First-principles data

HSE06 predicts that Mn substituting for Zr (MnZr) (8-fold site) in Zr$_5$Ge$_3$ [P6$_3$/mcm] (site fraction 1/20) has a substitution energy of 1.4 eV.
r2SCAN predicts that MoTiHf$_2$N$_2$(010) [Amm2] (3.7 Å thick film) has a mean distance to the nearest neighbour of 2.104 Å, a distance between the film's outermost nuclei of 2.903 Å and a shortest distance between two atoms of 2.060 Å.
PBEsol gives the (11-20) surface of BaZrNb2O8 [P-3m1] (8.8 Å film) a work function of 5.2 eV.
mBEEF predicts that Pb substituting for Sn (PbSn) in SnAg$_7$ [Fm$\bar{3}$m] (site fraction 1/4) (remark: doubtful) has a density of states within about 0.4 eV of the Fermi level of 0.286 states/eV per atom.
HSEsol predicts that a neutral vacant vanadium site ($\mathrm{Va_{V}}$) in VTaN [P3m1] (27-atom simulation cell) has a density of states within about 0.4 eV of the Fermi level of 0.373 states/eV per atom.
HSE06 gives a neutral Nb-on-Ta antisite (NbTa) in InNb$_6$Ta [Pm$\bar{3}$] (32-atom cell, μ$_i$ = μ$_i$(pure element)) (remark: doubtful: it includes the strain energy of another functional's geometry) a formation energy of 0.2 eV.
r2SCAN+rVV10 gives Cr substituting for Zn (site 1 of 2) in 4H-ZnS [P63mc] (1 in 16) a substitution energy of 1.1 eV.
r2SCAN predicts that MgIrLi2 [Fmmm] has a volume of 14 Å³/atom.
PET-OMat-S (machine-learned potential) gives Cr substituting for Mn (CrMn) in Co$_2$Mn [Fd$\bar{3}$m] (site fraction 1/8) a substitution energy of 0.4 eV.
PBEsol predicts that a neutral vacant O site (VO) (next to 1 Ca and 3 In) in In$_5$CaO$_8$ [F$\bar{4}$3m] (56-atom cell, μ$_i$ = μ$_i$(pure element)) (remark: doubtful) has a formation energy of 4.4 eV.
PBEsol+D3(BJ) gives a sheet of As [P-3m1] (4 layers) an ionization potential of 4.3 eV.
HSE06 gives Pb substituting for In (PbIn) (next to 2 Ir) in In$_4$IrSr [Pmma] (site fraction 1/16) a density of states within about 0.4 eV of the Fermi level of 0.184 states/eV per atom.
HSE06 gives SnRbCl$_2$I [P$\bar{1}$] a formation energy of -1.3 eV/atom.
N12 gives W$_2$MoGe$_3$Si$_3$ [Amm2] (remark: doubtful: it includes the strain energy of another functional's geometry) a formation energy of -0.4 eV/atom.
HISS predicts that Al$_2$NiTi(11$\bar{2}$0) [P3m1] (8.4 Å thick film) (remark: doubtful: it includes the strain energy of another functional's geometry) has a surface energy of 1.6 J/m2.
HSE06 gives tetragonal Zn2Cd2SSeTe2 [P-4] a calculated band gap of 1.9 eV.
HSE06 gives Ga$_4$In$_3$AsSb$_6$ [P1] a calculated widest gap near the Fermi level of 0.349 eV and a calculated gap between filled and empty levels of 0.349 eV.
HSE06 predicts that Pb substituting for Sn (PbSn) in SnHgLi$_2$Te$_4$ [I$\bar{4}$2m] (site fraction 1/4) (remark: doubtful: it includes the strain energy of another functional's geometry) has a substitution energy of 0.6 eV.
PBEsol gives P substituting for B (PB) in TaTi$_2$B$_6$ [P6/mmm] (site fraction 1/18) a substitution energy of 3.1 eV.
MVS gives Pd$_2$Pt$_2$SiGe [P4mm] a calculated band gap of 0.0 eV.
rVV10 gives a neutral Ni vacancy in NiSe [P-3m1] (36-atom cell, Ni-rich) a formation energy of 0.8 eV.
HSE06 predicts that Sr substituting for Cs (SrCs) in Hg$_3$Cs$_2$I$_8$ [P1] (site fraction 1/4) has a calculated widest gap near the Fermi level of 2.042 eV and a calculated gap between filled and empty levels of 0.000 eV.
r2SCAN gives TaHfGe(001) [P4/nmm] (7.4 Å thick film) a mean distance to the nearest neighbour of 2.733 Å, a distance between the film's outermost nuclei of 4.912 Å and a shortest distance between two atoms of 2.711 Å.
PBEsol predicts that a neutral vacant Sc site (VSc) in Co$_3$Sc$_2$Si [P6$_3$/mmc] (36-atom simulation cell) has a density of states within about 0.4 eV of the Fermi level of 1.067 states/eV per atom.
HSE06 predicts that ZrSnS$_3$ [Pnma] has a calculated widest gap near the Fermi level of 1.716 eV and a calculated gap between filled and empty levels of 1.716 eV. Experimentally, it has a band gap of 1.16 eV (powder, optical measurement).
HSE12s gives LaLiIn5 [P4/mmm] a density of states within about 0.4 eV of the Fermi level of 0.359 states/eV per atom.
PBEsol gives a (100) film of BaMgAsF (about 11 Å thick (on the ordered crystal's own axes)) an ionization potential of 3.8 eV.
r2SCAN gives Zr substituting for W in delta-WN [P-6m2] (1 in 18) a substitution energy of -3.7 eV.
r2SCAN predicts that Lu$_4$B$_3$C$_4$ [P2/m] has a density of states within about 0.4 eV of the Fermi level of 0.188 states/eV per atom.
r2SCAN gives a neutral As-on-In antisite (site 1 of 3) in In5As3Sb2 [C2/m] (30-atom cell, from the pure elements) a formation energy of 0.6 eV.
PET-OMat-S (machine-learned potential) gives In$_2$La$_6$CN [Fm$\bar{3}$m] a volume of 28 Å³/atom.
HSE06 predicts that Ca$_2$BaBr$_6$(11$\bar{2}$0) [P$\bar{3}$1m] (14.7 Å thick film) has a mean distance to the nearest neighbour of 2.897 Å, a distance between the film's outermost nuclei of 13.78 Å and a shortest distance between two atoms of 2.800 Å.